Calculations on a (11-1)-oriented surface of monoclinic Pd4AuB (space group C2/m) with r²SCAN yield a work function Φ of 4.97 eV.
Calculations on a (210)-oriented surface of tetragonal Th2Tl3 (space group P4/m) with r²SCAN yield a work function Φ of 3.50 eV.
With r²SCAN, we obtain for a (10-10)-oriented surface of trigonal Zr6ON (space group P-31c) a work function Φ of 3.01 eV.
Calculations on the (310) surface of Mg2Ga5 (space group I4/mmm) with r²SCAN yield a work function Φ of 3.83 eV.
Calculations on a (201)-oriented surface of orthorhombic Y3HfN4 (space group Cmmm) with r²SCAN yield a work function Φ of 1.74 eV.
Calculations on a (0001)-oriented surface of rhombohedral RhCu4 (space group R-3m) with r²SCAN yield a work function Φ of 4.73 eV.
Calculations on a (100)-oriented surface of orthorhombic HfAg3 (space group Pmmn) with r²SCAN yield a work function Φ of 4.53 eV.
With LDA, we obtain for the (010) surface of ScGe2 (space group Cmcm) a work function Φ of 4.93 eV.
With r²SCAN, we obtain for a (012)-oriented surface of orthorhombic TiRhSi (space group Pnma) a work function Φ of 4.16 eV.
With r²SCAN, we obtain for a (110)-oriented surface of tetragonal TaCo2B2 (space group I4/mmm) (non-spin-polarized) a work function Φ of 4.33 eV.
Calculations on a (201)-oriented surface of cubic BaAuGa (space group P2_13) with r²SCAN yield a work function Φ of 2.98 eV.
With r²SCAN+rVV10, we obtain for the (0001) surface of Ca2N (space group R-3m) a work function Φ of 3.60 eV. As measured, Ca2N (R-3m) has a work function of 3.5 eV (photoemission).
Calculations on the (10-13) surface of HfVB4 (space group P6/mmm) with r²SCAN yield a work function Φ of 4.24 eV.
Calculations on a (111)-oriented surface of monoclinic Hf8ON2 (space group C2/m) with r²SCAN yield a work function Φ of 3.32 eV.
With r²SCAN, we obtain for a (100)-oriented surface of tetragonal W2AlB2 (space group P4/mbm) a work function Φ of 4.42 eV.
With r²SCAN, we obtain for a (111)-oriented surface of orthorhombic ZrTiCo (space group Pnma) (non-spin-polarized) a work function Φ of 3.19 eV.
With r²SCAN, we obtain for a (010)-oriented surface of orthorhombic MgHf2N3 (space group Pnma) a work function Φ of 2.16 eV.
With r²SCAN, we obtain for a (110)-oriented surface of tetragonal VPt8 (space group I4/mmm) a work function Φ of 5.44 eV.
With r²SCAN, we obtain for the (11-20) surface of HfZr (space group P-6m2) a work function Φ of 3.08 eV.
Calculations on a (0001)-oriented surface of trigonal PbIr2O6 (space group P-31m) with r²SCAN yield a work function Φ of 4.75 eV.
Calculations on a (110)-oriented surface of orthorhombic Nb4Cr2Si5 (space group Ibam) (non-spin-polarized) with PBEsol yield a work function Φ of 4.93 eV.
Calculations on a (0001)-oriented surface of rhombohedral Ti3Co4Cu (space group R-3m) with r²SCAN yield a work function Φ of 4.61 eV.
Calculations on the (110) surface of Sc8RuAg2 (space group C2/m) with r²SCAN yield a work function Φ of 3.13 eV.
Calculations on a (111)-oriented surface of tetragonal ordered Mg0.2Zn0.8Ag (space group P4/mmm) with r²SCAN yield a work function Φ of 4.35 eV.